Simulation summary

InAl<sub>4</sub>SbAs<sub>4</sub> [Imm2, no. 44] (at 6 GPa) was studied in r²SCAN (remark: without LO-TO splitting), where its highest phonon wavenumber at q = 0 (without LO–TO splitting) equals 394 cm^-1.

NaAuSrSe<sub>2</sub> [P2/c, no. 13] was studied in PBEsol, where its transverse sound velocity v<sub>t</sub> of the polycrystalline aggregate equals 1.551 km/s and its Debye characteristic temperature from elastic data equals 173.0 K.

Within r2SCAN+rVV10, BeZn<sub>4</sub>S<sub>2</sub>Se<sub>3</sub> [R3m, no. 160] is found to have a cell volume per atom of 20.2 A^3/atom.

Within vdW-DF3-opt1, Co3Ir3Ni2Si4 [I-42m] is found to have a near-Fermi-level density of states (DOS, window half-width ≈ 0.4 eV) of 0.857 states/eV per atom and a mixing enthalpy with respect to P-4m2 Ir<sub>3</sub>NiSi<sub>2</sub> and P-4m2 Co<sub>3</sub>NiSi<sub>2</sub> of 25.92 meV atom⁻¹.

Within PET-MAD-S 1.6 (machine-learned potential), MgTiCu<sub>4</sub> [F-43m, no. 216] is found to have an E<sub>form</sub> of -0.08 eV atom⁻¹.

Within SevenNet-0 (machine-learned potential), HfPtAu<sub>2</sub> [P4/mmm, no. 123] (remark: without LO-TO splitting) is found to have a highest phonon wavenumber at q = 0 (without LO–TO splitting) of 127 cm^-1.

HfZrSe<sub>2</sub>Te<sub>2</sub> [Cm, no. 8] (-3% biaxial strain in the (100) plane) was studied in r2SCAN+D3(BJ), where its lowest optical phonon frequency at Γ (imaginary shown as negative) equals 59.68 cm^-1.

Within rigid-ion Morse (force field), Ca<sub>2</sub>MgO<sub>3</sub> [P-3m1, no. 164] (remark: without LO-TO splitting) is found to have a highest phonon wavenumber at q = 0 (without LO–TO splitting) of 626 cm^-1.

Within HSE06, LuTaN<sub>2</sub> [P6<sub>3</sub>/mmc, no. 194] (remark: without LO-TO splitting) is found to have a highest phonon wavenumber at q = 0 (without LO–TO splitting) of 696 cm^-1.

Within PET-OMAD-S (machine-learned potential), tetragonal ZrOS [P4/nmm] is found to have a cell volume per atom of 13.4 A^3/atom. In the lab, ZrOS (P213) shows a volume of 15.40 Å³/atom (diffraction).

RhCu<sub>3</sub> [P-6m2, no. 187] was studied in PBEsol, where its ρ × λ (directional average) equals 7.011 10⁻¹⁶ Ω m², its product of resistivity and electron mean free path in the ab plane equals 5.968 10⁻¹⁶ Ω m², its ρ<sub>0λ</sub> along c equals 10.78 10⁻¹⁶ Ω m², its ν<sub>H</sub> equals 0.336, its aggregate compressional wave velocity V<sub>P</sub> equals 5.354 km/s and its transverse sound velocity v<sub>t</sub> of the polycrystalline aggregate equals 2.661 km/s.

zinc-blende GaSb [F-43m] (-1.5% biaxial strain in the (110) plane) was studied in r²SCAN, where its lowest optical phonon frequency at Γ (imaginary shown as negative) equals 226.2 cm^-1, its mean κ<sub>lat</sub> (T = 300 K) equals 38.89 W m-1 K-1 and its isotropic average of the lattice thermal conductivity tensor at 300 K in the absence of isotopic disorder equals 40.00 W m-1 K-1. Measurements on unstrained GaSb (zincblende, F-43m) find a thermal conductivity of 0.35 W/(cm K) (300 K).

Within PBEsol, NaGeAs [P6<sub>3</sub>mc, no. 186] (remark: doubtful: the gap is so narrow that the bands may be inverted) is found to have a harmonic average of the effective mass of holes over crystal directions of 0.357 mₑ.

Ti<sub>2</sub>MoAlN<sub>2</sub> [Imm2, no. 44] was studied in PBEsol, where its lowest optical phonon frequency at Γ (imaginary shown as negative) equals 145.3 cm^-1.

HfTa<sub>2</sub>Mo [P4/mmm, no. 123] was studied in WC, where its cell volume per atom equals 18.0 A^3/atom.

Within MACE-MPA-0 (machine-learned potential), Ba<sub>4</sub>Se<sub>2</sub>STe [Pmmm, no. 47] is found to have a G<sub>VRH</sub> of 22.54 GPa, an E<sub>VRH</sub> of 56.49 GPa, a highest Γ-point phonon frequency of the simulation cell of 175.5 cm^-1, a mixing enthalpy with respect to Pmmm Ba<sub>4</sub>Se<sub>3</sub>Te and Pmmm Ba<sub>4</sub>S<sub>3</sub>Te of -6.681 meV atom⁻¹, a ν<sub>H</sub> of 0.253 and an aggregate compressional wave velocity V<sub>P</sub> of 3.795 km/s.

Within r²SCAN, Pb<sub>5</sub>SnS<sub>2</sub>Te<sub>4</sub> [Pm, no. 6] (-2.4% biaxial strain in the (100) plane) is found to have a maximum distance from Pb to its first-shell neighbors of 3.515 Å and a strain component in the direction normal to (100) of 3.181 %.

Within r²SCAN, Sn4P7N [R3] is found to have a near-Fermi-level density of states (DOS, window half-width ≈ 0.4 eV) of 0.210 states/eV per atom and a mixing enthalpy with respect to Pa-3 SnN<sub>2</sub> and Pa-3 SnP<sub>2</sub> of 61.41 meV atom⁻¹.

FeAuBi<sub>3</sub> [P2<sub>1</sub>/m, no. 11] was studied in HSE06, where its cell volume per atom equals 25.7 A^3/atom.

Within PBEsol, Li<sub>2</sub>Cu<sub>3</sub>Ni<sub>3</sub> [Fmmm, no. 69] is found to have a near-Fermi-level density of states (DOS, window half-width ≈ 0.4 eV) of 0.909 states/eV per atom, a G<sub>VRH</sub> of 50.48 GPa, an E<sub>VRH</sub> of 134.4 GPa, a highest Γ-point phonon frequency of the simulation cell of 472.7 cm^-1, a ν<sub>H</sub> of 0.331 and an aggregate compressional wave velocity V<sub>P</sub> of 5.235 km/s.

Cd<sub>5</sub>ZnTe<sub>6</sub> [P3m1, no. 156] was studied in PET-OMat-S (machine-learned potential), where its cell volume per atom equals 35.2 A^3/atom.

Within MACE-MPA-0 (machine-learned potential), Hf<sub>3</sub>InN<sub>4</sub> [Pm-3m, no. 221] is found to have a G<sub>VRH</sub> of 104.3 GPa, an E<sub>VRH</sub> of 276.5 GPa, a highest Γ-point phonon frequency of the simulation cell of 389.6 cm^-1, a mixing enthalpy with respect to Fm-3m HfN and Fm-3m InN of 105.8 meV atom⁻¹, a ν<sub>H</sub> of 0.326 and an aggregate compressional wave velocity V<sub>P</sub> of 5.733 km/s.

Ta<sub>4</sub>W [R-3m, no. 166] (-4.5% uniaxial strain along [11-20]) was studied in HSE06, where its theoretical VBM–CBM gap equals 0.00 eV.

Within PBEsol, Mg5ZnO6 [P2/m] is found to have a lowest optical phonon frequency at Γ (imaginary shown as negative) of 141.9 cm^-1, a mean κ<sub>lat</sub> (T = 300 K) of 15.59 W m-1 K-1 and an isotropic average of the lattice thermal conductivity tensor at 300 K in the absence of isotopic disorder of 16.32 W m-1 K-1.

Within TASK, GaAlB<sub>3</sub>N<sub>5</sub> [R3m, no. 160] (at 20 GPa) is found to have a theoretical VBM–CBM gap of 3.22 eV.

CsNa<sub>2</sub>ScCl<sub>6</sub> [R3, no. 146] was studied in HSE06, where its theoretical VBM–CBM gap equals 5.69 eV.

Ca<sub>2</sub>TeF<sub>2</sub> [I4/mmm, no. 139] was studied in r²SCAN, where its cell volume per atom equals 19.6 A^3/atom.

Within PBEsol, In<sub>3</sub>GaAsSb<sub>3</sub> [R3m, no. 160] is found to have a cell volume per atom of 31.5 A^3/atom.

GeBi<sub>2</sub>Te<sub>4</sub> [R-3m, no. 166] was studied in LDA, where its theoretical minimum vertical band gap equals 0.595 eV. Experimentally, it has a band gap of 0.2 eV (0 K).

MoRu<sub>2</sub>Ni<sub>2</sub> [I4mm, no. 107] was studied in PET-OMat-S (machine-learned potential), where its G<sub>VRH</sub> equals 94.09 GPa, its E<sub>VRH</sub> equals 249.1 GPa, its elastic stiffness constant C<sub>11</sub> equals 353.3 GPa, its elastic stiffness constant C<sub>12</sub> equals 147.9 GPa, its elastic stiffness constant C<sub>13</sub> equals 205.8 GPa and its elastic stiffness constant C<sub>33</sub> equals 295.9 GPa.

TiVMo2N2 [Imm2] was studied in r²SCAN, where its electron-phonon coupling constant λ equals 0.524 and its average distance an electron travels between collisions at 300 K equals 3.876 nm.

Within r²SCAN, Ba<sub>2</sub>CaSnSe<sub>2</sub>S<sub>2</sub> [P2/m, no. 10] (remark: doubtful: the cell and its end members may not have kept one structure) is found to have a mixing enthalpy with respect to P2/m Ba<sub>2</sub>CaSnSe<sub>4</sub> and P2/m Ba<sub>2</sub>CaSnS<sub>4</sub> of 15.50 meV atom⁻¹.